How well do first-principles methods describe Ba3Er4O9 (R3)?

### Volume
| source | value | notes |
|---|---|---|
| PBEsol | 16.22 Å³/atom | calculated |
| r2SCAN | 16.52 Å³/atom | calculated |
| HSE06 | 16.5 Å³/atom | calculated |
| PBE | 16.88 Å³/atom | calculated |
| experiment | 16.76 Å³/atom | diffraction |